Simulation summary

With HISS, we obtain for GdVO$_4$ (space group I4$_1$/amd, No. 141) a total magnetic moment per atom of 1.17 μ_B/atom.
Calculations on AgCu3Au3In (space group P-6m2) (3 + 3 superlattice) with r2SCAN (remark: doubtful: the k-mesh, or the interpolation on it, may be too coarse) yield a DOS within ~0.4 eV of E$_F$ of 0.257 states/eV per atom.
Calculations on cubic CaGeO$_3$ perovskite with PBEsol yield an average volume per atom of 10.4 Å³ per atom. When CaGeO3 (Pnma) is measured, the volume is 10.32 Å³/atom (diffraction).
With PBEsol, we obtain for Ti$_2$Pt (space group I4/mmm, No. 139) an average volume per atom of 15.5 Å³ per atom.